DFT results

1. KCdSb (space group P4/nmm), (100) surface, 11.9 Å film: DFT-LDA electron affinity (EA) 3.5 eV
2. Cd2As2O7, (110)-oriented film, thickness ≈ 11 Å, Se substituted for the outermost O: GGA-PBEsol electron affinity (EA) 4.7 eV
3. SC16 GaAs (001) surface, 10.6-Å-thick slab: HSE03 electron affinity (EA) 4.0 eV [experiment: GaAs (F-43m): electron affinity 4.07 eV (300 K)]
4. Cd2ZnSSe2 (space group I-4m2), (100) surface, 6.3 Å film: r2SCAN+D3(BJ) electron affinity (EA) 3.8 eV
5. InGa2Al2As5 (11-20) surface (space group R3m, #160), 4.1-Å-thick slab: GGA-PBEsol electron affinity (EA) 3.7 eV
6. Hg2ZnTe3 (010) surface (space group Imm2, #44), 13.7-Å-thick slab: GGA-PBE electron affinity (EA) 4.5 eV
7. AgCuI2 (space group P3m1), (11-20) surface, 10.8 Å film: GGA-PBEsol electron affinity (EA) 3.6 eV
8. alpha-TiNBr (space group Pmmn, #59), two-dimensional crystal, 2L: r2SCAN+rVV10 electron affinity (EA) 5.7 eV
9. 2H-ScCuO2 (space group P63/mmc), (11-20) surface, 4.8 Å film: GGA-PBEsol electron affinity (EA) 2.1 eV
10. Cs2SiF6 (110) surface (space group Fm-3m, #225), 12.5-Å-thick slab: DFT-LDA electron affinity (EA) 1.5 eV
11. Li2HCl (11-20) surface (space group R-3m, #166), 8.3-Å-thick slab: GGA-PBE electron affinity (EA) 1.8 eV
12. NaPF6 (001) surface (space group Fm-3m, #225), 11.7-Å-thick slab: PBE+D3(BJ) electron affinity (EA) 2.2 eV
13. ZnTe (110) surface, 17.3-Å-thick slab: BLYP+U electron affinity (EA) 3.2 eV [experiment: ZnTe (F-43m): electron affinity 3.53 eV]
14. In2GaSe3 (space group Cm, #8), two-dimensional crystal, 1 monolayer: HSE06@PBE (remark: doubtful) electron affinity (EA) 4.0 eV
15. TiSiO4 (010) surface (space group Cmmm, #65), 15.7-Å-thick slab: GGA-PBEsol electron affinity (EA) 6.7 eV
16. WMoTe4 (space group Cm, #8), two-dimensional crystal, 3L: r2SCAN+rVV10 (remark: doubtful) electron affinity (EA) 3.9 eV
17. wurtzite GaSb (11-20) surface, 10.8-Å-thick slab: r2SCAN+D4 electron affinity (EA) 3.8 eV [experiment: GaSb (F-43m): electron affinity 4.06 eV (approximate value)]
18. YScInN3 (11-20) surface (space group P3m1, #156), 10.1-Å-thick slab: r²SCAN electron affinity (EA) 2.5 eV
19. MgTiO3, (0001) film, about 9 Å thick: GGA-PBE electron affinity (EA) 2.2 eV
20. WMoSeTe3 (space group P2_1/m, #11), two-dimensional crystal, 1 monolayer: rev-vdW-DF2 (remark: doubtful) electron affinity (EA) 3.7 eV
21. CrSBr (space group Pmmn, #59), two-dimensional crystal, 2L: DFT-LDA electron affinity (EA) 5.8 eV
22. InSbTe3 (space group R3m, #160), two-dimensional crystal, 1 monolayer: PBE+D3(BJ) (remark: doubtful) electron affinity (EA) 4.5 eV
23. CdI2-type MgI2 (space group P-3m1, #164), two-dimensional crystal, 4L: r2SCAN+D3(BJ) electron affinity (EA) 2.5 eV
24. GeBiScTe4, V_Te⁰ (next to 3 Ge and 3 Sc) in a sheet, supercell of 28 atoms: WC (remark: doubtful) electron affinity (EA) 4.6 eV
25. InGaPAs (space group P3m1), (11-20) surface, 4.1 Å film: PBE+D3 electron affinity (EA) 3.7 eV
26. monoclinic GaTe, two-dimensional crystal, 2L: r2SCAN+D3(BJ) electron affinity (EA) 3.9 eV
27. LaSO (space group Cmce), (110) surface, 8.2 Å film: PBE+D3(BJ) electron affinity (EA) 1.8 eV
28. MgGeO3 (001) surface (space group C2/m, #12), 11.8-Å-thick slab: GGA-PBE electron affinity (EA) 4.5 eV
29. ZnO (11-20) surface, 9.9-Å-thick slab: HSE06@PBE electron affinity (EA) 4.7 eV [experiment: electron affinity 4.38 eV ((11-20) face)]
30. TeI, two-dimensional crystal: PBEsol+D3 electron affinity (EA) 4.7 eV
31. C (111) surface (space group Fd-3m, #227), 10.3 Å layer with hydrogen surface passivation: HSE06@PBE electron affinity (EA) 0.7 eV
32. trigonal Te (0001) surface (space group P3_121, #152), 11.9-Å-thick slab: PBE+D3(BJ) electron affinity (EA) 5.0 eV [experiment: Te (hexagonal, P3121): electron affinity 4.44 eV]